Task: estimate the r2SCAN meta-GGA result for tetragonal Al4 Co5 Nb2 Ni1 (space group I4/mmm, no. 139).
Answer: volume per atom 12.2 Å3/atom

Task: estimate the PBEsol0 result for Zn3PbHg2S6 (space group P1).
Answer: volume per atom 23.1 Å3/atom

Task: estimate the r²SCAN+SOC result for tetragonal O1 Ti2 (space group P4$_2$/mnm, no. 136).
Answer: volume per atom 12.2 Å3/atom

Task: estimate the DFT (PBEsol) result for Fe2Cr3Se8 (space group R3m).
Answer: volume per atom 19.6 Å3/atom

When unstrained B1 Mn1 (Pnma) is measured, the volume is 8.58 Å³/atom (diffraction).
Q: What does PET-OMat-S (machine-learned potential) give for orthorhombic B1 Mn1 (space group Cmcm, no. 63) (biaxially strained by +2% in the (001) plane)?
A: The volume per atom is 8.5 Å3/atom.

Task: estimate the PET-MAD-S 1.6+D3(BJ) (machine-learned potential) result for Hg3Zn3Se4Te2 (space group Cm) (+0.8% biaxial strain in the (100) plane).
Answer: volume per atom 27.7 Å3/atom

Measurements on unstrained Sb2 Se2 Te1 (R3m) find a volume of 28.79 Å³/atom (diffraction).
Task: estimate the rVV10 result for rhombohedral Sb2 Se2 Te1 (space group R$\bar{3}$m, no. 166) (uniaxial [11$\bar{2}$0] strain of -1%).
Answer: volume per atom 29.9 Å3/atom

Q: What does rMS-RPBEl give for Y3Pd2Al7 (space group R-3m) (-1% uniaxial strain along [0001])?
A: The volume per atom is 19.0 Å3/atom.

Task: estimate the DFT (PBEsol) result for trigonal C1 Si5 (space group P$\bar{3}$m1, no. 164).
Answer: volume per atom 17.7 Å3/atom

Task: estimate the MS0 result for tetragonal In1 Sc2 Zr1 (space group P4/mmm, no. 123).
Answer: volume per atom 23.2 Å3/atom

Task: estimate the BEEF-vdW result for Mg2Sc6O (space group Fm-3m) (-2.4% biaxial strain in the (001) plane).
Answer: volume per atom 20.4 Å3/atom

Task: estimate the DFT (PBEsol) result for Sc8AlInBi2N4 (space group Imm2) (+3% biaxial strain in the (001) plane).
Answer: volume per atom 17.5 Å3/atom

Task: estimate the PET-OMat-S (machine-learned potential) result for orthorhombic Ag3 Al1 S4 (space group Pmm2, no. 25).
Answer: volume per atom 22.3 Å3/atom

Task: estimate the HSE06 hybrid DFT result for rhombohedral Co3 Cu1 Ta1 Ti1 (space group R3m, no. 160) (uniaxial [0001] strain of +2.4%).
Answer: volume per atom 12.5 Å3/atom

Task: estimate the DFT (PBEsol) result for orthorhombic O6 Pb1 Pd1 Pt2 (space group Cmmm, no. 65).
Answer: volume per atom 12.4 Å3/atom

Task: estimate the HSE06 hybrid DFT result for monoclinic Ag4 S2 Si1 Sn1 Te4 (space group Cm, no. 8) (uniaxial [010] strain of +1.2%).
Answer: volume per atom 28.8 Å3/atom

Q: What does PET-OMat-S (machine-learned potential) give for Ba2Zn7Cd (space group P-4m2) (remark: doubtful: it relaxed to a cell whose proportions differ from the given one's by over 8%)?
A: The volume per atom is 23.6 Å3/atom.

Task: estimate the DFT (PBEsol) result for rhombohedral Ge3 Ir2 Pt5 Si5 (space group R3m, no. 160).
Answer: volume per atom 16.8 Å3/atom

Task: estimate the GAM result for orthorhombic Ge1 Si7 Sn6 (space group Imm2, no. 44) (under 4 GPa).
Answer: volume per atom 25.4 Å3/atom

Task: estimate the DFT (PBEsol) result for Ag4Hg2Si2SeSTe6 (space group P1).
Answer: volume per atom 28.6 Å3/atom

Task: estimate the GFN1-xTB (tight binding) result for orthorhombic N4 Sn1 Ti1 V1 (space group Cmc2$_1$, no. 36) (remark: doubtful: it relaxed to a cell whose proportions differ from the given one's by over 8%).
Answer: volume per atom 8.1 Å3/atom

Task: estimate the PET-OMat-S (machine-learned potential) result for monoclinic Ir3 Se2 Te4 (space group C2/m, no. 12).
Answer: volume per atom 23.0 Å3/atom

Q: What does rVV10 give for rhombohedral In2 O4 Sr3 Te2 (space group R$\bar{3}$m, no. 166) (under 6 GPa)?
A: The volume per atom is 19.1 Å3/atom.

Q: What does r2SCAN meta-GGA give for tetragonal Br2 Ca2 F1 H1 (space group P$\bar{4}$m2, no. 115)?
A: The volume per atom is 20.5 Å3/atom.

Task: estimate the DFT (PBEsol) result for monoclinic Mo8 Nb2 Ta1 (space group C2/m, no. 12).
Answer: volume per atom 15.9 Å3/atom

Q: What does PBEsol0 give for trigonal As1 In6 N5 (space group P31m, no. 157)?
A: The volume per atom is 16.7 Å3/atom.

Q: What does HSE06 hybrid DFT give for rhombohedral Co1 Mg1 Ni3 O8 (space group R$\bar{3}$m, no. 166)?
A: The volume per atom is 10.0 Å3/atom.

Q: What does r2SCAN meta-GGA give for trigonal Ag2 Ce1 N2 (space group P$\bar{3}$m1, no. 164)?
A: The volume per atom is 15.1 Å3/atom.

Task: estimate the HSE06 hybrid DFT result for Sr3In3Ge2NbO14 (space group P321).
Answer: volume per atom 14.9 Å3/atom

Q: What does DFT (PBEsol) give for Cu3AuZn (space group C2/c)?
A: The volume per atom is 12.9 Å3/atom.

Q: What does HSE06 hybrid DFT give for InAlSe2 (space group I-42d)?
A: The volume per atom is 28.2 Å3/atom.

Q: What does rev-vdW-DF2 give for monoclinic Nb1 S4 Te4 W3 (space group Pm, no. 6)?
A: The volume per atom is 22.2 Å3/atom.